DFT results

Q: What does PBEsol give for the (010) surface of LiTaO3 (Cmcm) (7.5 Å film)?
A: The work function is 5.38 eV.

Task: estimate the PW91 result for the (100) orthorhombic TiTaSi₄ surface (Pmma) (5.3 Å thick).
Answer: work function 4.41 eV

In experiments on K (Im-3m), the work function is 2.3 eV.
Q: What does PBE give for the (111) body-centered cubic elemental potassium surface (10.5 Å thick)?
A: The work function is 2.25 eV.

Q: What does PBE give for a (100) thin film of PtPd (film thickness ~9 Å, {111}-oriented with respect to the parent cubic axes, Co in place of the outermost Pd)?
A: The work function is 5.28 eV.

Task: estimate the r2SCAN result for the (112̄0) rhombohedral IrAl₃ surface (R3̄m) (7.2 Å thick).
Answer: work function 4.34 eV

Task: estimate the r2SCAN result for a 2D slab of rhombohedral Bi₃Se₄ (R3̄m) (1L).
Answer: work function 4.57 eV

Task: estimate the PBE result for the (110) tetragonal MoNi surface (P4/mmm) (5.5 Å thick).
Answer: work function 3.95 eV

Task: estimate the vdW-DF result for the (010) monoclinic NiAgAl₂ surface (C2/m) (8.5 Å thick).
Answer: work function 4.14 eV

As measured, TiN (Fm-3m) has a work function of 4.7 eV.
Q: What does PBE give for the (110) titanium(III) nitride surface (17.8 Å thick)?
A: The work function is 3.12 eV.

Experiment gives HfC (Fm-3m) a work function of 3.47 eV (298 K).
Q: What does RPBE give for the (001) rocksalt hafnium(IV) carbide surface (Fm3̄m) (4.7 Å thick)?
A: The work function is 2.94 eV.

Task: estimate the PBE+D3(BJ) result for a 2D slab of trigonal TiSTe (P3m1) (1L) (remark: doubtful).
Answer: work function 5.11 eV

Q: What does LDA give for the (010) surface of TiMo (Cmmm) (9.3 Å film)?
A: The work function is 5.06 eV.

Q: What does r2SCAN give for the (100) surface of IrPtGe2 (Pmn21) (3.7 Å film)?
A: The work function is 4.94 eV.

Q: What does PBE give for the (112̄0) rhombohedral TiTaCAl surface (R3m) (9.2 Å thick)?
A: The work function is 3.57 eV.

Task: estimate the LDA result for the (110) tetragonal Ti₄CN₃ surface (P4/mmm) (10.7 Å thick).
Answer: work function 3.45 eV

Task: estimate the PBE result for the (010) monoclinic HfZrSi₂ surface (P2₁/m) (5.7 Å thick).
Answer: work function 3.76 eV

Task: estimate the PBE result for the (100) monoclinic NbWSi₄ surface (C2/m) (12.0 Å thick).
Answer: work function 4.36 eV

Q: What does PBE+D3(BJ) give for a 2D slab of rhombohedral NbSSe (R3m) (1L) (remark: doubtful)?
A: The work function is 5.84 eV.

Task: estimate the PBE result for a 2D slab of WMoTe₄.
Answer: work function 4.49 eV

Task: estimate the LDA result for the (001) B20 manganese silicide surface (9.0 Å thick).
Answer: work function 4.27 eV

Task: estimate the PBE result for the (110) surface of TiTaC (Imma) (8.7 Å film).
Answer: work function 4.02 eV

Q: What does WC give for the (110) surface of L10 NiPt (P4/mmm) (3.8 Å film)?
A: The work function is 5.42 eV.

Q: What does HSE06 give for the (101̄0) hexagonal Mo₃TlTe₃ surface (P6₃/m) (8.2 Å thick)?
A: The work function is 3.89 eV.

Q: What does rev-vdW-DF2 give for a 2D slab of trigonal Ge₂SbScSe₅ (P3m1) (2L) (remark: doubtful)?
A: The work function is 4.24 eV.

In the lab, Li (Im-3m) shows a work function of 2.93 eV.
Task: estimate the rSCAN result for the (0001) hcp elemental lithium surface (12.7 Å thick).
Answer: work function 3.40 eV

Task: estimate the PBEsol result for the (100) tetragonal iridium(IV) oxide surface (P4₂/mnm) (9.0 Å thick).
Answer: work function 6.29 eV

Task: estimate the PBE result for the (010) surface of PtNiSi2 (Pmc21) (11.7 Å film).
Answer: work function 4.70 eV

Task: estimate the PBE+D2 result for a 2D slab of 2H-niobium(IV) sulfide (4L).
Answer: work function 6.10 eV

Q: What does PBE give for the (100) monoclinic HfTiGe₂Si₂ surface (C2) (8.7 Å thick)?
A: The work function is 4.07 eV.

Q: What does LDA give for the (110) surface of VWSi4 (C2/m) (8.8 Å film)?
A: The work function is 5.13 eV.

In experiments on GeSe (Pnma), the work function is 5.27 eV (photoemission).
Task: estimate the LDA result for a 2D slab of rhombohedral germanium(II) selenide (3L) (remark: doubtful).
Answer: work function 4.00 eV

Task: estimate the PBEsol result for the (110) B2 AlPt surface (10.8 Å thick).
Answer: work function 4.82 eV